Calculated properties

According to DFT (PBE), Nb$_2$HfPb$_3$O$_9$ in Cmmm (uniaxial strain ∥ [010]: +3%, transverse dimensions constant) has a mean nearest-neighbour distance of 2.225 Å, a minimum first-shell coordination distance d$_{min}$ of Nb of 2.042 Å and a longest Nb bond length in the first coordination shell of 2.094 Å.
At the PBE0@PBE level, α-molybdenum trioxide in Pnma (+1.8% shear deformation between [010] and [100]) shows a theoretical lowest direct bandgap of 4.950 eV. Experimentally, MoO3 (orthorhombic alpha-MoO3, Pnma) has a smallest direct gap of 3.2 eV (nanostructure, diffuse reflectance spectroscopy).